NiCoMoSi6 (Imm2); DFT (PBEsol); heat of formation -0.3 eV per atom
PtRh (R-3m), +1.6% biaxial strain in the (0001) plane; DFT (PBEsol); ε_⊥ (normal to the (0001) plane) -1.253 %
LuCsS2O8 (C2/m); MACE-MPA-0+D3(BJ) (machine-learned potential) (remark: without LO-TO splitting); ω_max(Γ) 1218 cm^-1
TiWC2 (P-6m2); PET-OMat-S (machine-learned potential) (remark: without LO-TO splitting); ω_max(Γ) 671 cm^-1
MoMnBa2O6 (I4/mmm); RPBE (remark: not the ground state); cell volume per atom 14 Å³ per atom; vs measured: MoMnBa2O6 (Fm-3m): volume = 13.62 Å³/atom (diffraction)
Ag3Au (P63/mmc); revPBE+D3(BJ) (remark: doubtful: it includes the strain energy of another functional's geometry); heat of formation 0.0 eV per atom
TiSiC2 (P63mc); DFT (PBE) (remark: without LO-TO splitting); ω_max(Γ) 782 cm^-1
ordered Ta0.25Nb0.75C (P-6m2), +0.8% biaxial strain in the (0001) plane; DFT (PBE); a-axis lattice constant 3.736 Å; lattice parameter c 8.851 Å; mass per unit volume 7.881 g cm⁻³; mean nearest-neighbor separation 2.157 Å; minimum first-shell coordination distance d_min of Ta 2.157 Å; maximum first-shell bond length around tantalum 2.205 Å
Ta2CuHgO6 (R32); DFT (PBE); cell volume per atom 12 Å³ per atom
WTaS2Se2 (P3m1); rev-vdW-DF2; DOS near E_F (about ±0.2 eV) 0.436 states/eV per atom
HfTaC (P3m1); MACE-MPA-0 (machine-learned potential) (remark: without LO-TO splitting); ω_max(Γ) 474 cm^-1
InBi (indium bismuthide) (C2/m), on the lattice of InSb; TPSS; DOS near E_F (about ±0.2 eV) 0.513 states/eV per atom; average electron speed at the Fermi level 11.54 10⁵ m/s
Ag2NiPd (Pmmm); r2SCAN meta-GGA; computed E_g 0.0 eV
LuCsF4 (R-3m); DFT (PBEsol); minimum optical phonon frequency ω_min at the Γ point (imaginary modes negative) 52.14 cm^-1
NbCrS2O10 (P4), +3% uniaxial strain along [100]; DFT (PBE); highest spin magnetic moment among all atomic sites 2.410 μB
WMnSb2 (P-3m1), at 1.5 GPa; LAK; total magnetic moment per atom 0.4 μB/atom